Calculated properties

Task: estimate the r2SCAN result for Ag10InSn [C2/m] (-1.5% biaxial strain in the (001) plane).
Answer: DOS near E$_{F}$ (about ±0.4 eV) 0.279 states/eV per atom and mean in-plane normal stress in the tension-positive convention -0.835 GPa

Task: estimate the PBEsol result for La$_{3}$Y$_{3}$Bi$_{3}$Te$_{2}$Se [Cm, #8] (pressure: 4 GPa).
Answer: DOS near E$_{F}$ (about ±0.4 eV) 0.447 states/eV per atom

Task: estimate the WC result for AlB2-type MnB$_{2}$.
Answer: DOS near E$_{F}$ (about ±0.4 eV) 0.268 states/eV per atom and maximum spin magnetic moment on a single atom 2.392 Bohr magnetons
Measurements on MnB2 (P6/mmm) find an ordered moment of 2.6 μB (for Mn, by neutron diffraction).

Task: estimate the BEEF-vdW result for Zr$_{2}$TaSe$_{4}$Te$_{2}$ [C2/m, #12].
Answer: DOS near E$_{F}$ (about ±0.4 eV) 0.445 states/eV per atom

Task: estimate the r2SCAN result for In$_{5}$GaP$_{5}$Bi [Pmm2, #25].
Answer: DOS near E$_{F}$ (about ±0.4 eV) 0.058 states/eV per atom

Q: What does optB86b-vdW+U give for Sr$_{3}$LaFe$_{4}$C$_{4}$ [I4mm, #107]?
A: The DOS near E$_{F}$ (about ±0.4 eV) is 0.796 states/eV per atom.

Q: What does LDA give for Ti$_{2}$TaNbGe$_{4}$As$_{4}$ [I4mm, #107]?
A: The DOS near E$_{F}$ (about ±0.4 eV) is 0.291 states/eV per atom and the ΔE$_{mix}$ vs. P4mm TiNbGe$_{2}$As$_{2}$ and P4mm TiTaGe$_{2}$As$_{2}$ is -0.171 meV atom⁻¹.

Task: estimate the rMS-RPBEl result for HfNbPd [P4/nmm, #129].
Answer: DOS near E$_{F}$ (about ±0.4 eV) 0.761 states/eV per atom

Task: estimate the PBEsol result for Ta$_{5}$V [P2/m, #10].
Answer: DOS near E$_{F}$ (about ±0.4 eV) 1.396 states/eV per atom

Task: estimate the PBEsol result for MnInCd [Pmmm, #47].
Answer: DOS near E$_{F}$ (about ±0.4 eV) 0.769 states/eV per atom, G$_{VRH}$ 36.85 GPa, Hill-averaged Young's modulus 92.04 GPa, highest Gamma-point phonon wavenumber of the calculated cell 238.4 cm^-1, maximum spin magnetic moment on a single atom 3.123 Bohr magnetons and Poisson's ratio (Hill) 0.249

Q: What does r²SCAN+SOC give for Ca3LaFe4C4 [I4mm] (-1.5% biaxial strain in the (100) plane, other dimensions held)?
A: The DOS near E$_{F}$ (about ±0.4 eV) is 0.734 states/eV per atom, the strain energy is 4.356 meV atom⁻¹ and the mean in-plane normal stress in the tension-positive convention is -2.889 GPa.

Task: estimate the HSE06 result for SrCaLa$_{2}$Pt$_{8}$ [C2/m, #12].
Answer: DOS near E$_{F}$ (about ±0.4 eV) 0.519 states/eV per atom

Q: What does HSE03+SOC give for ZrZnAl2 [Cmmm]?
A: The DOS near E$_{F}$ (about ±0.4 eV) is 0.232 states/eV per atom.

Q: What does r²SCAN+rVV10 give for HfIr3 [Pm-3m]?
A: The DOS near E$_{F}$ (about ±0.4 eV) is 0.695 states/eV per atom.

Task: estimate the LDA result for In4Al2N3Sb3 [P3m1].
Answer: DOS near E$_{F}$ (about ±0.4 eV) 0.235 states/eV per atom

Q: What does r2SCAN give for W$_{3}$Te$_{4}$ [P6$_{3}$/m, #176]?
A: The DOS near E$_{F}$ (about ±0.4 eV) is 0.560 states/eV per atom.

Q: What does r2SCAN give for BaSr2NbSn2O9 [P3m1] (remark: doubtful: a missing or small moment may come from starting with too little spin, or none)?
A: The DOS near E$_{F}$ (about ±0.4 eV) is 0.376 states/eV per atom.

Q: What does AM05 give for SrAu2Zn2 [Fmmm]?
A: The DOS near E$_{F}$ (about ±0.4 eV) is 0.420 states/eV per atom.

Q: What does PBEsol give for Zr$_{3}$TaC [Pm$\bar{3}$m, #221]?
A: The DOS near E$_{F}$ (about ±0.4 eV) is 0.939 states/eV per atom.

Q: What does r2SCAN give for LaCo$_{2}$BSi [I4mm, #107]?
A: The DOS near E$_{F}$ (about ±0.4 eV) is 0.519 states/eV per atom and the highest Gamma-point phonon wavenumber of the calculated cell is 590.3 cm^-1.

Q: What does LDA give for ordered V$_{2}$Te$_{0.5}$Se$_{0.5}$ [Imma, #74]?
A: The DOS near E$_{F}$ (about ±0.4 eV) is 0.839 states/eV per atom and the ΔE$_{mix}$ vs. P4/nmm V$_{2}$Se and P4/nmm V$_{2}$Te is -4.737 meV atom⁻¹.

Q: What does r2SCAN give for Co$_{2}$NiSi$_{3}$P$_{6}$ [C2, #5] (pressure: 8 GPa)?
A: The DOS near E$_{F}$ (about ±0.4 eV) is 0.428 states/eV per atom.

Task: estimate the r2SCAN result for YAlHfN$_{2}$ [C2/m, #12].
Answer: DOS near E$_{F}$ (about ±0.4 eV) 0.386 states/eV per atom

Task: estimate the r2SCAN result for Ta$_{3}$P$_{5}$ [Cmcm, #63] (biaxially strained by +3% in the (010) plane, cell otherwise fixed).
Answer: DOS near E$_{F}$ (about ±0.4 eV) 0.460 states/eV per atom, strain energy 21.30 meV atom⁻¹ and mean in-plane normal stress in the tension-positive convention 5.647 GPa